DFT results

PBEsol+D3(BJ) predicts that the sodium aluminum sulfide NaAlS2 (space group P-3m1, No. 164) has a calculated band gap of 2.61 eV.

DFT (LDA) gives MnFePtNi5 intermetallic (space group Amm2, No. 38) (+3% strain applied along the [100] axis) a total magnetic moment per atom of 1.18 Bohr magnetons per atom.

DFT (LDA) gives GeO4Si (space group P-3m1, No. 164) a calculated band gap of 3.92 eV.

DFT (r2SCAN) predicts that CsWSO6 (space group P312) has a V/N of 16.0 Å³/atom.

DFT (PBEsol) gives InSbSe2 (space group R-3m, No. 166) a V/N of 26.1 Å³/atom.

SCAN+rVV10 predicts that AsBa2Cu2P (space group P-6m2, No. 187) (+3% biaxial (10-10) strain at constant perpendicular cell length) has a density of states within about 0.2 eV of the Fermi energy of 0.118 states/eV per atom.

r2SCAN+rVV10 predicts that Mo4SSe3Te4 (space group Cm, No. 8) has a mh* (harmonic average over directions) of 1.556 m₀.

r2SCAN+SOC gives Cu2In3Bi2 intermetallic (space group C2/m, No. 12) a density of states within about 0.2 eV of the Fermi energy of 0.351 states/eV per atom.

DFT (PBEsol) gives the bismuth aluminum bromide BiAlBr6 (space group R-3, No. 148) a median optical excitation energy of 4.489 eV.

hybrid DFT (HSE06) gives the yttrium iridium oxide Y6IrO12 (space group R-3, No. 148) a calculated band gap of 2.01 eV.

optPBE-vdW predicts that mercury(II) cyanamide (HgCN2) (space group P21/c, No. 14) has a V/N of 16.2 Å³/atom. Experiment gives HgCN2 (P21/c) a volume of 15.25 Å³/atom (diffraction).

r2SCAN+D3(BJ) gives MoW3S8 (space group Imm2) (-1.5% uniaxial strain along [100], other dimensions held) an average nearest-neighbor distance ⟨dNN⟩ of 2.395 Å, a shortest W–X distance (X in the first shell) of 2.395 Å and a longest center-to-vertex distance in the W coordination polyhedron of 2.407 Å.

DFT (PBEsol) predicts that TiW2NiSi4 (space group Pm) (+1.2% uniaxial strain along [010]) has a density of states within about 0.2 eV of the Fermi energy of 0.686 states/eV per atom, a strain energy per atom of 0.359 meV/atom and a longitudinal stress in uniaxial tension (+) or compression (−) of 0.977 GPa.

DFT (r2SCAN) predicts that the magnesium zinc oxide MgZnO2 (space group Cm, No. 8) has a shortest Zn–X distance (X in the first shell) of 1.968 Å and a longest center-to-vertex distance in the Zn coordination polyhedron of 1.997 Å.

r2SCAN+D4 predicts that Li4CdN2 (space group C2/m) has an enthalpy of formation of -0.39 eV atom⁻¹.

SevenNet-0 (machine-learned potential) gives Ge7Si (space group P-4m2) a V/N of 23.2 Å³/atom.